DFT results

Q: What does HSE06+D3 give for pyrochlore ytterbium titanate?
A: The calculated E_gap is 4.29 eV.

Q: What does PBEsol give for cesium hydroxide [Cmc21, orthorhombic]?
A: The calculated E_gap is 3.93 eV.

Q: What does r2SCAN0 give for MoNa3O4Cl [P4/nmm, tetragonal]?
A: The calculated E_gap is 7.19 eV.

Q: What does PBEsol+DMFT at 600 K, paramagnetic give for KV2O13I3 [Ima2, orthorhombic] (on the r2SCAN structure)?
A: The calculated E_gap is 1.90 eV.

Q: What does LC-ωPBE give for antimony telluroiodide [C2/m, monoclinic] (on the r2SCAN+rVV10 structure)?
A: The calculated E_gap is 5.07 eV.
Experiment gives SbTeI (phase not stated) an optical gap of 1.25 eV (along c, light polarised E parallel to c).

Q: What does r2SCAN-L give for GaMo4S8 [F-43m]?
A: The calculated E_gap is 0.30 eV.

Task: estimate the HSE06 result for niobium pentaiodide [P-1, triclinic] (on the r2SCAN+rVV10 structure).
Answer: calculated E_gap 1.30 eV
Experimentally, NbI5 (phase not stated) has a band gap of 1.0 eV.

Q: What does r2SCANh give for BST50 [Fm-3m, cubic]?
A: The calculated E_gap is 3.05 eV.
When Ba0.5Sr0.5TiO3 (alloy, Pm-3m) is measured, the optical gap is 3.05 eV (film, spin-coated at 5500 rpm on Si, annealed at 850 C, Tauc plot from reflectance).

Q: What does B3LYP give for Ag2KSbS4 [I-42m, tetragonal] (on the r2SCAN+rVV10 structure)?
A: The calculated E_gap is 1.55 eV.

Q: What does PBE0 give for chalcopyrite zinc germanium arsenide [I-42d, tetragonal]?
A: The calculated E_gap is 1.57 eV.
Experiment gives it a band gap of 1.15 eV.

Q: What does r2SCAN0 give for pyrite-type silicon diarsenide [Pa-3, cubic]?
A: The calculated E_gap is 0.00 eV.

Q: What does revTPSS give for Re4Si7 [Cm, monoclinic]?
A: The calculated E_gap is 0.00 eV.
Experimentally, ReSi1.75 (alloy, triclinic, P1) has a band gap of 0.12 eV (298 K, indirect, optical measurements).

Task: estimate the TASK result for CuLa3GeSe7 [P63, hexagonal] (on the r2SCAN+rVV10 structure).
Answer: calculated E_gap 1.92 eV
In the lab, it shows a band gap of 2.0 eV (hexagonal, approximate value).

Task: estimate the HISS result for rock-salt lead(II) telluride (on the r2SCAN+rVV10 structure).
Answer: calculated E_gap 1.26 eV
In experiments on PbTe (Fm-3m), the band gap is 0.3 eV (approximate).

Task: estimate the HSE06 result for CdCl2-type cobalt dichloride.
Answer: calculated E_gap 4.25 eV
As measured, CoCl2 (R-3m) has an optical gap of 3.35 eV (single crystal, charge-transfer absorption edge).

Task: estimate the PBE result for xenotime terbium orthophosphate (remark: 4f levels left out).
Answer: calculated E_gap 5.86 eV

Task: estimate the G₀W₀@r2SCAN+U with spin-orbit coupling result for hübnerite (manganese(II) tungstate) (on the r2SCAN+U structure).
Answer: calculated E_gap 3.39 eV

Task: estimate the r2SCAN0 result for MnAl2O4 spinel [Fd-3m].
Answer: calculated E_gap 5.95 eV

Task: estimate the CAM-B3LYP result for chalcopyrite CuGaS2 [I-42d] (on the r2SCAN structure).
Answer: calculated E_gap 4.89 eV
Experiment gives CuGaS2 (I-42d) a band gap of 2.43 eV.

Task: estimate the QSGW result for chalcopyrite cadmium silicon arsenide [I-42d, tetragonal] (on the r2SCAN structure).
Answer: calculated E_gap 1.71 eV
When it is measured, the band gap is 1.55 eV (chalcopyrite, at Γ).

Task: estimate the r2SCAN result for CuCsS6 [P-1, triclinic].
Answer: calculated E_gap 1.13 eV
As measured, CuCsS6 (P-1) has a band gap of 2.2 eV.

Task: estimate the HSE06+D3 result for chromium trichloride [C2/m, monoclinic] (remark: D3 may have made this false).
Answer: calculated E_gap 3.92 eV
Experimentally, CrCl3 (C2/m) has an optical gap of 3.1 eV (monoclinic layered, optical transmission).

Q: What does DD-RSH-CAM with spin-orbit coupling give for LiCu3TiS4 [P-43m] (on the r2SCAN structure)?
A: The calculated E_gap is 3.23 eV.
When it is measured, the band gap is 2.23 eV (powder, diffuse reflectance).

Q: What does G₀W₀@HSE06 give for BiAgP2S6 [P-1, triclinic] (on the r2SCAN+rVV10 structure)?
A: The calculated E_gap is 2.25 eV.
When it is measured, the band gap is 1.7 eV (powder, 295 K, diffuse reflectance).